PW91 gives SnWO5 [#107] a calculated band gap E_g of 2.02 eV. r2SCAN gives InGaAlSb3 [#156] a calculated band gap E_g of 0.19 eV. PBEsol predicts that Sr2TiN2F2 [#139] (under 10 GPa pressure) has a calculated band gap E_g of 0.28 eV. PBEsol predicts that Nb5C2N3 [#166] (+2.4% isotropic strain within the (0001) plane) has a calculated band gap E_g of 0.00 eV. PBE gives In3GaP4 [P-43m] (+2.4% biaxial strain in the (111) plane, other dimensions held) a calculated band gap E_g of 0.27 eV. As measured, In0.75Ga0.25P (P63mc) has a band gap of 1.6 eV (nanostructure, 10 K, photoluminescence assigned to band-to-band emission). PBEsol predicts that FePtPd2Ni4 [Pmm2] (+1% biaxial strain in the (010) plane) has a calculated band gap E_g of 0.00 eV. HSE06@PBE predicts that AlB2P3 [#156] (+0.5% uniaxial deformation along [0001]) has a calculated band gap E_g of 0.89 eV. WC gives Ga3Al2As2Sb3 [Imm2] (+3.6% shear strain between [001] and [010]) a calculated band gap E_g of 0.31 eV. optB86b-vdW gives SnS2O6 [#205] (same cell size and shape as SnSe2O6) a calculated band gap E_g of 1.40 eV. HSE06@PBE predicts that Si2GeO6 [C2] has a calculated band gap E_g of 6.48 eV. LAK predicts that HfTi3N4 [#12] has a calculated band gap E_g of 0.00 eV. GW (G0W0@PBE) predicts that ZrSnSe4 [#164] has a calculated band gap E_g of 0.92 eV. PBEsol gives Co8SiGe3 [#44] a calculated band gap E_g of 0.00 eV. GW (G0W0@LDA) gives WMoS4 [#187] a calculated band gap E_g of 1.28 eV. In experiments on WMoS4 (alloy, P63/mmc), the band gap is 1.4 eV (photoluminescence at ambient conditions). LDA gives Ga2Al4As3Sb3 [#8] ([100]–[010] shear strain: +4.5%) a calculated band gap E_g of 0.35 eV. PBEsol predicts that MgAuAl [#216] (same cell size and shape as LuAuAl) has a calculated band gap E_g of 0.00 eV. LDA predicts that Sc2InGaO6 [#146] (-2.25% isotropic strain within the (10-10) plane) has a calculated band gap E_g of 3.07 eV. r2SCAN+D3(BJ) gives Ge7Sn [#38] a calculated band gap E_g of 0.00 eV. Experiment gives Ge7Sn (alloy, Fd-3m) a band gap of 0.49 eV (film, 4 K, photoluminescence peak). GLLB-SC predicts that ZrSi5C6 [#156] has a calculated band gap E_g of 1.56 eV. mBJ predicts that delafossite AgTaN2 [R-3m] (+2% biaxial strain in the (0001) plane, other dimensions held) has a calculated band gap E_g of 1.72 eV. LDA (VWN) gives CuAgCl2 [#115] (under 1 GPa pressure) a calculated band gap E_g of 0.26 eV. PBE gives rock-salt ScN [#225] ([110]–[001] shear strain: +2.25%) a calculated band gap E_g of 0.00 eV. In the lab, unstrained ScN (Fm-3m) shows a band gap of 0.9 eV. PBE gives Rb2MnSe2 [Ibam] (+3.6% shear strain between [010] and [100]) a calculated band gap E_g of 1.10 eV. PBE gives Hf3Ta2Se8Te2 [P3m1] (at 1.5 GPa) a calculated band gap E_g of 0.00 eV. HSE06 predicts that P2Se5 [#43] (+2.4% isotropic strain within the (100) plane) has a calculated band gap E_g of 1.28 eV. mBJ gives HfTiO4 [C2/m] (C2/m order with 25% unlike pairs) a calculated band gap E_g of 3.69 eV. As measured, HfTiO4 (orthorhombic, Pbcn) has an optical gap of 3.42 eV (film, as deposited, indirect allowed transition, XPS Hf:Ti 0.48:0.52, optical absorption). PBEsol gives Sr2HfZrO6 [#123] (under 10 GPa pressure) a calculated band gap E_g of 3.55 eV. GW (G0W0@LDA) gives cubic perovskite CsCaBr3 [#221] a calculated band gap E_g of 6.42 eV. HSE06@PBE gives SnGe4Te5 [#8] (-1.2% isotropic strain within the (001) plane) (remark: doubtful: the step to a band edge, which was taken from another method's bands, may not hold here) a calculated band gap E_g of 0.62 eV. HSEsol predicts that anti-La2O3-type Mg3Sb2 (-1.5% isotropic strain within the (0001) plane) has a calculated band gap E_g of 0.71 eV. Experimentally, unstrained Mg3Sb2 (hexagonal, P-3m1) has a band gap of 0.82 eV. PBEsol predicts that MnSb [#194] (wurtzite input cell) has a calculated band gap E_g of 0.00 eV. PBE gives Ga3Te [Fm-3m] a calculated band gap E_g of 0.00 eV.